| Compound | Space group | Case | Theory | Remark | Volume [Å³ per atom] | observed |
|---|---|---|---|---|---|---|
| InGaS2 | R3m | - | PBE+D3 | - | 24 | - |
| hcp Ir | - | biaxial ε∥ = -3%, (0001) plane | PBE | - | 14 | unstrained Ir (Fm-3m): volume 14.15 Å³/atom (diffraction) |
| Pt3Cs2S2Se2 | Fmm2 | biaxial ε∥ = +1%, (001) plane | PBE | - | 31 | - |
| α-PbO2-type TiO2 | - | - | SevenNet-0 (machine-learned potential) | - | 11 | TiO2 (P42/mnm): volume 10.41 Å³/atom (diffraction) |
| LiKCs2Cl4 | P4mm | - | PBEsol | - | 34 | - |
| W2S3Te | P-3m1 | - | PBE+D3(BJ) | - | 19 | - |
| Ga2Ag2TeSe3 | Fmm2 | - | r2SCAN | - | 26 | - |
| wurtzite AlN | - | - | PW91 | - | 11 | volume 10.43 Å³/atom (diffraction) |
| alpha-Li2O | - | - | PBE+D4 | - | 8 | volume 8.23 Å³/atom (diffraction) |
| AuTlTe2 | I-4m2 | -2.25% biaxial strain in the (001) plane | MACE-MPA-0 (machine-learned potential) | - | 30 | - |
| Ag4SeTe | Pc | - | r2SCAN | - | 22 | - |
| GaCu2Ag3Ni2 | Pmmm | - | PBE | - | 14 | - |
| In6AsSb5 | Cm | - | r2SCAN | - | 34 | - |
| NaNbO3 | R3m | +0.75% biaxial strain in the (0001) plane | PBE+D3(BJ)-ATM+SOC | - | 13 | unstrained NaNbO3 (Pbcm): volume 11.89 Å³/atom (diffraction) |
| trigonal Te | P3121 | - | PET-OMAD-S+D3(BJ) (machine-learned potential) | doubtful: this method may have relaxed the cell to another structure than the given one | 30 | volume 33.99 Å³/atom (diffraction) |
| AlBSF4 | F-43m | - | SevenNet-0 (machine-learned potential) | - | 12 | - |
| Ti | Fm-3m | - | TPSS | - | 17 | Ti (P63/mmc): volume 17.64 Å³/atom (diffraction) |
| PbGeSi6 | P3m1 | - | GFN1-xTB (tight binding) | - | 24 | - |
| ZrTi3O8 | P-4m2 | +3% uniaxial strain along [001] | PBE | - | 13 | - |
| Fe3Co2Ni | P4/mmm | -3.6% biaxial strain in the (001) plane | MEAM (force field) | - | 12 | - |
| spinel ZnIn2O4 | Fd-3m | -1% uniaxial strain along [111] | CHGNet 0.3.0 (machine-learned potential) | - | 13 | - |
| Li4MoFe3P4 | Amm2 | -2% biaxial strain in the (100) plane | PBE | - | 14 | - |
| AlGa3In2N6 | Pm | - | GFN1-xTB (tight binding) | - | 14 | - |
| Sn2S3Se | Cm | Cm order | PET-OMAD-S+D3(BJ) (machine-learned potential) | - | 22 | - |
| AlRhCo | Pmmm | - | PBEsol | - | 16 | - |
| Al2Ni2CoTi | Amm2 | +0.8% strain applied along the [010] axis | PBEsol | - | 12 | - |
| GeSnO2 | P4/nmm | - | rev-vdW-DF2 | - | 16 | - |
| α-Al | - | - | EAM (force field) | - | 17 | volume 16.41 Å³/atom (diffraction) |
| LaFe4P12 | Im-3 | +0.5% biaxial strain in the (001) plane | PBEsol | - | 14 | unstrained LaFe4P12 (Im-3): volume 14.13 Å³/atom (diffraction) |
| 2H-SiGe | - | biaxial ε∥ = +0.8%, (10-10) plane | PET-OMat-S (machine-learned potential) | - | 22 | - |
| NiHfSi | F-43m | biaxial ε∥ = -1.5%, (001) plane | PBE | - | 16 | - |
| Au3NiHf | Pnma | - | PBE | - | 17 | - |